Calculated properties

Li$_2$Sr$_2$Mg$_2$O$_5$ in P-3m1 / PBE+D3 / computed electronic band gap: 3.3 eV
α-GeSe in Pnma / GW (G0W0@PBE) / computed electronic band gap: 1.1 eV; vs experimental value: band gap 1.1 eV (orthorhombic, indirect)
Fe$_2$Pt$_2$Co$_3$ in I4/mmm / PBEsol / computed electronic band gap: 0.0 eV
Na$_3$BS$_3$ in C2/c, strained +3% in shear between [001] and [010] / HSE06@PBE / computed electronic band gap: 3.7 eV
MgCd$_2$Te$_3$ in P6$_3$mc / AM05 / computed electronic band gap: 1.2 eV
HfW$_3$O$_8$ in C2/m / LAK / computed electronic band gap: 0.0 eV
Ba2Hf2O5S in Pmmm / PBE0@PBE / computed electronic band gap: 4.3 eV
cinnabar-type HgSe in P3221 / GW (G0W0@PBE) / computed electronic band gap: 1.1 eV; vs experimental value: HgSe (F-43m): band gap 0.0 eV (zero-gap material)
Au$_2$BiAsO$_8$ in C2, using the Au$_2$SbAsO$_8$ cell parameters / PBE / computed electronic band gap: 1.0 eV
AgCrSe2 in R3m / PBE / computed electronic band gap: 0.3 eV; vs experimental value: band gap 0.5 eV (ordered layered phase, single crystal, optical conductivity from reflectivity)
HfZrTiN$_3$ in P3m1 / LDA (VWN) / computed electronic band gap: 0.0 eV
Nb$_2$W$_2$Se$_5$Te$_3$ in P3m1 / PBEsol / computed electronic band gap: 0.0 eV